Ba2Bi2O5 (space group P21/c, no. 14) by SevenNet-l3i5 (machine-learned potential) => energy of formation -1.91 eV/atom
LaCrCl2F4 (space group I4/mmm, no. 139), (001) in-plane biaxial strain of -1% by LDA => largest spin moment on one atom 2.946 μB
Sc3TiC2 (space group P63/mmc, no. 194), at a pressure of 6 GPa by MACE-MPA-0 (machine-learned potential) => volume 15.7 Å³/atom
PtAuAg10 (space group Cm, no. 8), +1.6% [010] uniaxial strain by TM => density of states within about 0.4 eV of the Fermi level 0.299 states/eV per atom
ZnCd3Te4 (space group Pm-3m) by r2SCAN => energy of formation -0.33 eV/atom
hexagonal triuranium octaoxide, initial space group P-62m by r2SCAN => largest spin moment on one atom 0.593 μB, energy relative to the Cmmm structure 0.90 meV/atom
Ti2SiGeO8 (space group I-4m2, no. 119), with the lattice vectors of Zr2SiGeO8 by HSE06 => mean distance to the nearest neighbour 1.783 Å, mean distance from the Ti site to its 8 nearest neighbours 2.181 Å
Hf2Ti2Cd2AlGa (space group Pmm2, no. 25) by r2SCAN => density of states within about 0.4 eV of the Fermi level 0.776 states/eV per atom
SrPbBi2 (space group P4/mmm, no. 123), with the lattice vectors of SrGaBi2 by r2SCAN+SOC => density of states within about 0.2 eV of the Fermi level 0.506 states/eV per atom, mean Fermi velocity 6.547 10⁵ m/s
selenium monosulfide (SeS) (space group P1, no. 1), at a pressure of 1.5 GPa by rev-vdW-DF2 (remark: doubtful: it relaxed to a cell whose proportions differ from the given one's by over 8%) => calculated smallest direct gap 0.977 eV
manganese monoboride (MnB) (space group Cmcm, no. 63) by LDA (remark: doubtful: the pseudopotential, basis or grid may have caused an error) => net moment 0.88 μB/atom; vs observed: saturation moment per atom = 0.77 μB (10 K, vibrating-sample magnetometry)
Pd2Sn3 (space group P63/mmc, no. 194) by SevenNet-l3i5 (machine-learned potential) => lowest optical phonon at the zone centre (negative if imaginary) 26.92 cm⁻¹
BaZnO2 (space group P3121), -2.4% biaxial strain in the (10-10) plane, other dimensions held by r2SCAN => mean electron mass 0.41 m_e
FeCo2Ni (space group I4/mmm), on the lattice of FePt2Ni by BLYP => density of states within about 0.2 eV of the Fermi level 1.408 states/eV per atom, mean Fermi velocity 2.490 10⁵ m/s, spin polarisation near the Fermi level -77.42 %, largest spin moment on one atom 2.967 μB
TaV2Ni6Zn3 (space group Cmmm, no. 65) by HSE06 => energy of formation -0.20 eV/atom
HfNbTaTiC4 (space group P-1) by PET-MAD-S 1.6 (machine-learned potential) => volume 11.2 Å³/atom
RbAlP (space group C2/m), -1.6% uniaxial strain along [010] by r2SCAN => volume 25.7 Å³/atom
Ge3SiC2 (space group Imm2, no. 44), at a pressure of 5 GPa by r2SCAN => volume 14.9 Å³/atom
YSbSe3 (space group Cc, no. 9) by LDA (remark: doubtful: it includes the strain energy of another functional's geometry) => energy of formation -1.02 eV/atom
CaIn3 (space group Pm-3m, no. 221) by PBEsol => volume 24.9 Å³/atom
Co2Pt5Ni5 (space group C2/m, no. 12) by optPBE-vdW => density of states within about 0.4 eV of the Fermi level 1.336 states/eV per atom, spin polarisation near the Fermi level -40.50 %, largest spin moment on one atom 1.859 μB
Cs2PdF3Br (space group Amm2) by HSE06 => calculated smallest direct gap 3.448 eV
Pu2InGa (space group P4/mmm) by LDA => energy of formation -0.34 eV/atom
Nb2MoReSe8 (space group P3m1, no. 156) by rVV10 => energy of formation -0.55 eV/atom